| Compound | Space group | measured | Functional | Result |
|---|---|---|---|---|
| Cs2LiScI6 | P-3m1 | - | HSE06 hybrid DFT | computed energy gap 3.3 eV |
| tetragonal Na4PtH4 | I4/m, tetragonal | - | r2SCAN+rVV10 | largest atomic magnetic moment 0.04 μ_B; μ0M 0.04 T; modulus of the electron spin polarization P(EF) 8 % |
| Lu2TaMoC4 | R-3m | - | PBEsol with the coupling to phonons | γ 15.51 mJ/(mol K²) |
| orthorhombic Tl3NbO4 | Imm2, orthorhombic | - | a calculation of effective masses (r2SCAN on HSE06's structure, without spin-orbit coupling) | smallest principal effective mass of holes 0.83 mₑ; effective hole mass mh* along the direction of largest mass 2.31 mₑ; vertical energy spacing from the valence band edge to the next band below 1.16 eV; minimum CB to CB+1 separation ΔE_min around the CBM 0.85 eV; smallest energy separation to the next band among states near the valence band maximum 0.79 eV |
| monoclinic Y2Br3 | C2/m, monoclinic | - | rev-vdW-DF2 | net magnetization 0.0 μB per atom |
| tetragonal ZrAu4 | I4/m, tetragonal | - | r2SCAN meta-GGA | net magnetization 0.0 μB per atom |
| tetragonal KFe2As2 | I4/mmm, tetragonal | - | r2SCAN meta-GGA | net magnetization 0.0 μB per atom |
| cubic Li2ZnGe | F-43m, cubic | volume 14.28 Å³/atom (diffraction) | HSE06 hybrid DFT | cell volume per atom 14 A^3/atom |